Simulation summary

* Ag1 Cd1 Cu1 Ge1 S4 [I$\bar{4}$]: HSE06+D3 cell volume per atom 20.7 Å3/atom
* Au3 Lu4 Ni1 Pb4 [P$\bar{4}$3m]: r2SCAN cell volume per atom 24.3 Å3/atom
* NdSc7Hf8N16 [R-3m]: r2SCAN cell volume per atom 11.8 Å3/atom
* YCuC [P42/mmc], no spin: r2SCAN cell volume per atom 15.8 Å3/atom
* Ni3 S2 Se4 [Pnnm]: r2SCAN cell volume per atom 17.7 Å3/atom
* Bi6 Pb3 Sr3 Te16 [R$\bar{3}$m]: r²SCAN+rVV10 cell volume per atom 35.2 Å3/atom
* Mo1 Ni1 O4 [P$\bar{1}$]: r²SCAN+U+rVV10 cell volume per atom 12.3 Å3/atom
* Co3SeS5 [P21]: r2SCAN cell volume per atom 14.7 Å3/atom
* Ca7 Co4 N12 Na5 [Pm]: PBEsol cell volume per atom 14.5 Å3/atom
* Mg1 O5 Si2 [P2/c]: r2SCAN cell volume per atom 11.9 Å3/atom
* Ge4 Ni17 Si3 Ti6 [I4mm]: r2SCAN cell volume per atom 12.0 Å3/atom
* WRh3 [P63/mmc]: r2SCAN cell volume per atom 14.0 Å3/atom; vs experimental value: volume = 14.00 Å³/atom (diffraction)